C6H18Cl4CoN2 (P-1): theory against experiment

Volume. Measurements give 11.26 Å³/atom (183 K, diffraction). Calculations give 10.58 Å³/atom with r2SCAN+rVV10.